triclinic Ag<sub>15</sub>Al<sub>7</sub>Cm[BO<sub>3</sub>(OH)](BO<sub>4</sub>)<sub>7</sub> (space group P1); DFT (r2SCAN); shear modulus 44 GPa; Young's modulus 118 GPa
monoclinic Hf<sub>2</sub>ON<sub>2</sub> (space group C2/c); DFT (r2SCAN); calculated band gap 2.51 eV
LuHf2ON3 (space group Cmcm); DFT (r2SCAN); formation energy -2.38 eV per atom
cubic Ti<sub>4</sub>Cu<sub>3</sub>YO<sub>12</sub> (space group Im-3); r²SCAN+U; volume 10.2 Å³ per atom
cubic MoC (space group P2<sub>1</sub>3); DFT (r2SCAN); magnetic moment 0.00 μB per atom
hexagonal GaCu (space group P6<sub>3</sub>/mmc); r²SCAN+rVV10; density 8.28 g/cm³; energy above competing phases 101 meV/atom; cohesive energy 3.60 eV/atom; states at Fermi level 0.23 per eV per atom
trigonal Th<sub>2</sub>CsAs<sub>2</sub>P (space group P3m1), (0001) face, same facet, different termination; r²SCAN+rVV10 (remark: may be polar); surface energy 0.90 J/m²
tetragonal Ag<sub>2</sub>Os<sub>2</sub>TaTi<sub>2</sub> (space group I4/mmm); DFT (r2SCAN); formation energy -0.27 eV per atom
SrMgCdP2 (space group P21/c), temperature: 300, carriers: holes, doping: 19; DFT (r2SCAN); polar phonon's effective energy 35 meV; longitudinal modulus, as AMSET was given it 115 GPa
cubic CoMn<sub>4</sub>V<sub>3</sub> (space group Im-3m); DFT (r2SCAN); bulk modulus 122 GPa
rhombohedral Ga<sub>2</sub>Cu<sub>3</sub>La<sub>5</sub>Si<sub>3</sub>BrF (space group R3m); r²SCAN+rVV10; mean surface energy of the equilibrium shape 0.70 J/m²; share of the equilibrium shape on its main form of face 62 %; flatness of the equilibrium shape 3.31; elongation of the equilibrium shape 1; sphericity of the equilibrium shape 0.73; formation energy of a 5 nm particle -1.015 eV per atom
Ti2Ge2N (space group P63/mmc); DFT-PBEsol; formation energy -1.01 eV per atom
NaTiW3Si8N16 (space group P-6m2); DFT (r2SCAN); shear modulus 58 GPa; Young's modulus 147 GPa
trigonal YGeTe (space group P-3m1), treated as non-magnetic; r²SCAN+rVV10; density 5.58 g/cm³; cohesive energy 4.61 eV/atom; states at Fermi level 0.191 per eV per atom
orthorhombic CrAlCaO<sub>4</sub> (space group Pnma), (001) face; DFT (r2SCAN); surface energy 1.79 J/m²
trigonal WTl<sub>2</sub>O<sub>6</sub> (space group P321), (01-11) face; DFT (r2SCAN); surface energy 0.76 J/m²
triclinic ZnI<sub>2</sub> (space group P1); r²SCAN+rVV10; formation energy -0.63 eV per atom; vs experiment: ZnI2 (I41/acd): formation enthalpy -49.72 kcal/mol (298 K)
tetragonal Co<sub>2</sub>ScSi<sub>2</sub> (space group I4/mmm); DFT (r2SCAN); bulk modulus 172 GPa
δ′-LiAl3 (space group Pm-3m); DFT (r2SCAN); bulk modulus 70 GPa
orthorhombic NbCuCs<sub>2</sub>Te<sub>4</sub> (space group Fddd); hybrid DFT (HSE06); calculated band gap 1.39 eV
LiSbO3 (space group R-3); rev-vdW-DF2; volume 11.5 Å³ per atom; vs experiment: LiSbO3 (Pnna): volume 10.78 Å³/atom (diffraction)
monoclinic Sc<sub>3</sub>TlS<sub>5</sub> (space group C2/m); r²SCAN+rVV10; formation energy -1.94 eV per atom
monoclinic BaSr<sub>2</sub>O<sub>6</sub> (space group C2/m); derived from HSE06, and from the study of self-trapping (r²SCAN, with the carrier's self-interaction removed), with any spin-orbit correction; calculated band gap, with any spin-orbit shift, less the depth of the self-trapped hole's level 1.72 eV
orthorhombic TiZr<sub>2</sub>Si<sub>3</sub>Se<sub>3</sub> (space group Pmmn); a learned potential, on a structure that the potential relaxed and DFT didn't; volume by a learned potential, on a structure that it relaxed and DFT didn't 17.43 Å³ per atom; formation energy by a learned potential, on a structure that it relaxed and DFT didn't -1.107 eV per atom; energy above rivals by a learned potential, on a structure that it relaxed and DFT didn't 11 meV per atom